{"compound": "C8H8ClNO6", "space_group": "P-1, triclinic", "system": "at 4 GPa", "method": "HSE06+D3", "conduction-band effective mass [mₑ]": 2.10}
{"compound": "Ag2Nb", "space_group": "Immm, orthorhombic", "method": "HSE06", "density of states within about 0.2 eV of the Fermi energy [states/eV per atom]": 0.263, "average v_F [10⁵ m/s]": 7.820}
{"compound": "HfZr4MoSi4", "space_group": "P4/m", "method": "BEEF-vdW", "theoretical band-gap energy [eV]": 0.00}
{"compound": "In4AsSb3", "space_group": "Amm2, orthorhombic", "method": "optPBE-vdW", "remark": "doubtful: it includes the strain energy of another functional's geometry", "ΔE vs. I-42m order [meV atom⁻¹]": 6.522}
{"compound": "Ir4Zr3Ge4", "space_group": "Immm, orthorhombic", "method": "PET-OMat-S (machine-learned potential)", "K_0 [GPa]": 183}
{"compound": "Li2CaAg2As2", "space_group": "R-3m", "method": "PET-MAD-S 1.6 (machine-learned potential)", "stiffness matrix element C44 [GPa]": 20.25, "ν_VRH": 0.264, "isotropic aggregate V_P [km/s]": 4.068, "transverse wave speed c_T in a polycrystalline solid [km/s]": 2.305, "Debye temperature (elastic) [K]": 287.0}
{"compound": "CsKIn2O2", "space_group": "Cm", "method": "PBEsol", "reciprocal of the direction-averaged inverse hole effective mass [mₑ]": 1.144}
{"compound": "BiSn3Pd4Ba2", "space_group": "P-4m2, tetragonal", "method": "LDA", "volume per atom [A^3/atom]": 23.6}
{"compound": "AlGaSe2", "space_group": "I4/mcm, tetragonal", "method": "r²SCAN", "theoretical band-gap energy [eV]": 0.32}
{"compound": "Bi2SO5", "space_group": "P1, triclinic", "method": "vdW-DF-cx", "volume per atom [A^3/atom]": 13.7}
{"compound": "CuAu-ordered copper indium sulfide", "system": "+0.8% biaxial strain in the (001) plane", "experiment": "unstrained CuInS2 (chalcopyrite, I-42d): band gap = 1.53 eV", "method": "HSE06", "theoretical band-gap energy [eV]": 1.19}
{"compound": "AuRh2Ge", "space_group": "Fm-3m, cubic", "system": "on the lattice of Rh2CuGe", "method": "vdW-DF3-opt2", "stiffness matrix element C44 [GPa]": 40.68, "ν_VRH": 0.450, "isotropic aggregate V_P [km/s]": 5.315, "transverse wave speed c_T in a polycrystalline solid [km/s]": 1.605, "Debye temperature (elastic) [K]": 230.7}
{"compound": "CrNb8", "space_group": "I4/mmm, tetragonal", "method": "r²SCAN+rVV10", "density of states within about 0.2 eV of the Fermi energy [states/eV per atom]": 1.280}
{"compound": "Ru2VTi3Si4", "space_group": "Amm2, orthorhombic", "system": "+3% uniaxial strain along [010]", "method": "TM", "density of states within about 0.2 eV of the Fermi energy [states/eV per atom]": 0.676, "DOS spin polarization near E_F [%]": 0.04, "largest on-site spin moment [μB]": 0.877}
{"compound": "X2-Y2SiO5", "space_group": "C2/c", "system": "+2% biaxial strain in the (001) plane, other dimensions held", "experiment": "unstrained Y2SiO5 (C2/c): optical gap = 6.69 eV (8 K)", "method": "HSE06", "theoretical E_g^dir [eV]": 6.339}
{"compound": "Co4Al3Ge", "space_group": "Pmmm", "system": "-3% uniaxial strain along [001]", "method": "PBEsol", "density of states within about 0.2 eV of the Fermi energy [states/eV per atom]": 0.523, "largest on-site spin moment [μB]": 0.000, "strain energy [meV atom⁻¹]": 3.373, "uniaxial stress (tension positive) [GPa]": -2.838}